Simulation summary

Compound & Space group & System & Theory & Remark & Volume [Å³ per atom] & observed \\
\hline
RbWO3 & Pm-3m & - & DFT (PBE) & - & 12.7 & - \\
Ba2MnFeO6 & P4/mmm & - & DFT (PBEsol) & - & 11.9 & - \\
MgZnSe$_2$ & P6$_3$mc & +1.2% biaxial strain parallel to (0001) & DFT (PBE) & - & 25.6 & - \\
cadmium thiogallate & Fd$\bar{3}$m & - & PBEsol+D3 & - & 19.5 & CdGa2S4 (I-4): volume 22.37 Å³/atom (diffraction) \\
C15 CaPd2 & Fd-3m & - & r2SCAN meta-GGA & - & 18.9 & - \\
chromia & R$\bar{3}$c & - & CHGNet 0.3.0 (machine-learned potential) & - & 10.3 & volume 9.66 Å³/atom (diffraction) \\
GdNi$_2$Ga$_9$ & P6/mmm & - & PBE+U & - & 17.6 & - \\
Hf$_2$Ti$_5$IrSi$_8$ & Pm & +3.6% biaxial strain parallel to (010) & DFT (PBEsol) & - & 15.5 & - \\
GaAl$_2$As$_3$ & P3m1 & - & DFT (PBEsol) & - & 22.9 & - \\
Sn$_3$SSe$_5$ & P3m1 & uniaxially strained by -4.5% along [0001] & PET-OMat-S+D3(BJ) (machine-learned potential) & - & 24.3 & - \\
24R-silicon carbide & - & +1.6% biaxial strain parallel to (10$\bar{1}$0) & DFT (PBE) & - & 10.8 & unstrained SiC (24-layer polytype, R3m): volume 10.37 Å³/atom (diffraction) \\
VHI & P6$_3$/mmc & - & SevenNet-0 (machine-learned potential) & - & 23.2 & - \\
lanthanum lutetium oxide & P3m1 & - & r2SCAN meta-GGA & - & 14.6 & - \\
KBi2 & Fd-3m & - & PET-MAD-S 1.6 (machine-learned potential) & - & 35.9 & - \\
CsOs2O6 & Fd-3m & - & MACE-MPA-0 (machine-learned potential) & - & 15.1 & - \\
MgCdHg3Se5 & Imm2 & - & r2SCAN meta-GGA & - & 28.7 & - \\
SnTiO$_4$ & F$\bar{4}$3m & - & DFT (PBEsol) & - & 26.6 & - \\
PbHg$_6$S$_7$ & R3m & - & DFT-LDA & - & 25.4 & - \\
wurtzite aluminum arsenide & - & uniaxially strained by +1.5% along [1$\bar{1}$00] & DFT-LDA & - & 22.6 & unstrained AlAs (F-43m): volume 22.67 Å³/atom (diffraction) \\
InGaAsSb & Pmm2 & -1.5% biaxial strain parallel to (001) & DFT (PBEsol) & - & 28.0 & - \\
KAgBr$_3$ & R3c & - & PET-OMat-S (machine-learned potential) & - & 31.1 & - \\
In$_2$Ga$_3$AlN$_6$ & Cm & - & DFT (PBEsol) & - & 12.5 & - \\
Ca$_2$AgInO$_4$ & P4/mmm & - & PW91 & - & 17.3 & - \\
FeRu & P4/nmm & -1.5% biaxial strain parallel to (001) & DFT (PBEsol) & - & 12.0 & - \\
HfTiNbWN$_4$ & P2/m & - & PET-OMat-S (machine-learned potential) & - & 10.7 & - \\
SiGe & Pmma & -0.8% uniaxial strain along [001] & DFT (PBE) & - & 22.0 & - \\
LiFeN & P6$_3$mc & uniaxially strained by -0.75% along [0001] & DFT (PBEsol) & - & 10.4 & - \\
V2W3 & C2/m & - & DFT (PBEsol) & - & 14.6 & - \\
CoMnFeS4 & Imma & - & MACE-MPA-0 (machine-learned potential) & not the ground state & 15.1 & - \\
La$_4$LuSc$_3$O$_{12}$ & P$\bar{1}$ & - & DFT (PBEsol) & - & 13.4 & - \\
MnP-type iron arsenide & Pnma & - & DFT (PBEsol) & not the ground state & 12.9 & volume 13.82 Å³/atom (diffraction) \\
IrCo$_6$ & Cmcm & - & PET-OMat-S (machine-learned potential) & - & 12.3 & - \\